Simulation summary

Calculations on PtZn$_2$Al (space group #194) with PET-OMat-S (machine-learned potential) yield a mean atomic volume of 15.9 A^3/atom.
With r2SCAN+D3(BJ), we obtain for Li3RhO4 (space group Cmmm) a mean atomic volume of 8.6 A^3/atom.
Calculations on Mo$_2$In$_3$Sb (space group #42) with AM05 (remark: doubtful: it includes the strain energy of another functional's geometry) yield a ΔE$_f$ of 0.14 eV/atom.
With r2SCAN+SOC, we obtain for Hf5Mo (space group Cmmm) a N(E) within ~0.2 eV of E$_F$ of 0.948 states/eV per atom.
Calculations on scandium sesquisulfide (Sc$_2$S$_3$) (space group #15) with optB88-vdW yield a mean atomic volume of 20.9 A^3/atom.
Calculations on Mn$_2$OSe (space group #156) (pressure: 1 GPa) with MACE-MPA-0 (machine-learned potential) (remark: without LO-TO splitting) yield a highest phonon wavenumber at q = 0 (without LO–TO splitting) of 373 cm⁻¹.
With HSE06, we obtain for Cd$_2$Mg$_2$S$_3$Se (space group #38) a theoretical bandgap of 2.67 eV.
With PBEsol, we obtain for palladium monosilicide (PdSi) (space group #129) a mean atomic volume of 14.0 A^3/atom. Experiment gives PdSi (Pnma) a volume of 14.51 Å³/atom (diffraction).
Calculations on Be$_4$SO$_3$ (space group #38) with r²SCAN yield a hole effective mass m$_h$* harmonically averaged over directions of 0.499 m_0, a max. Γ phonon freq. (computed cell) of 912.2 cm⁻¹ and an energy of mixing ΔE$_{mix}$ (reference states: BeO and BeS, both in space group P42/mnm) of 260.8 meV per atom.
Calculations on Si$_4$GeSn$_3$ (space group #25) (+0.8% biaxial strain parallel to (010)) with MACE-MPA-0 (machine-learned potential) yield a lowest zone-centre optic mode frequency (negative when imaginary) of 63.76 cm⁻¹.
Calculations on Cd$_3$As$_2$O$_8$ (space group #2) with LDA yield a m$_e$* of 0.29 m_0.
Calculations on W$_2$Mo$_2$Si$_7$Ge (space group #107) with HISS+SOC yield a theoretical bandgap of 0.00 eV.
With HSE06, we obtain for Hf$_2$SiGe (space group #38) (remark: doubtful: it includes the strain energy of another functional's geometry) a ΔE$_f$ of -0.77 eV/atom.
Calculations on Li2PbBr4 (space group C2/m) with AM05 yield a hole effective mass m$_h$* harmonically averaged over directions of 1.054 m_0.
With HISS+SOC, we obtain for InAl$_2$GaAs$_2$Sb$_2$ (space group #6) (+1.5% biaxial strain parallel to (010)) a theoretical lowest direct bandgap of 0.825 eV, an E$_{strained}$ − E$_{unstrained}$ of 5.163 meV per atom and a mean in-plane stress (negative in compression) of 2.028 GPa.
Calculations on FeNi$_2$Te$_4$ (space group #12) with PBEsol yield a mean atomic volume of 19.2 A^3/atom.
With MACE-MPA-0 (machine-learned potential), we obtain for B19 TiPt (space group #51) (+2% biaxial strain parallel to (001)) a lowest zone-centre optic mode frequency (negative when imaginary) of 59.96 cm⁻¹.
Calculations on Cu$_2$CdGeTe$_2$Se$_2$ (space group #5) with PBEsol yield a mean atomic volume of 25.2 A^3/atom.
With r²SCAN, we obtain for VMn$_2$Al (space group #139) (remark: doubtful) a net spin moment of 1.05 μ_B/atom. When VMn2Al (L2_1 Heusler, Fm-3m) is measured, the saturation moment per atom is 0.5 μB.
With LDA, we obtain for BaAuAs (space group #187) a theoretical bandgap of 0.00 eV.
With r2SCAN+rVV10, we obtain for iridium (Ir) (-0.8% axial strain in the [110] direction) a N(E) within ~0.2 eV of E$_F$ of 0.879 states/eV per atom, an average Fermi velocity of 8.120 10⁵ m/s, an intraband plasma frequency ω$_p$ (isotropic average) of 10.81 eV, an orientationally averaged ρλ figure of merit of 3.716 10⁻¹⁶ Ω m², an E$_{strained}$ − E$_{unstrained}$ of 1.830 meV per atom and a uniaxial normal stress (compression negative) of -5.157 GPa. Experimentally, Ir (Fm-3m) has a product of resistivity and mean free path of 3.8 10⁻¹⁶ Ω m² (film, 295 K, by Fuchs' model, Fuchs-Sondheimer fit of resistivity against thickness).
Calculations on Mg$_2$Sc$_2$Ni (space group #139) with PBEsol yield a C$_{33}$ of 68.42 GPa, a C$_{44}$ of 48.79 GPa, a Poisson's ratio (Hill) of 0.259, a polycrystalline longitudinal sound velocity of 5.657 km s⁻¹, a shear sound speed (polycrystalline) of 3.226 km s⁻¹ and a Debye temperature Θ$_D$ from the average sound velocity of 395.4 K.
Calculations on CS$_{14}$ (space group #166) with r2SCAN+D3(BJ) yield a lowest zone-centre optic mode frequency (negative when imaginary) of 33.48 cm⁻¹.
Calculations on Mn$_2$Co$_4$Al$_3$In$_3$ (space group #139) with HISS yield a net spin moment of 1.17 μ_B/atom.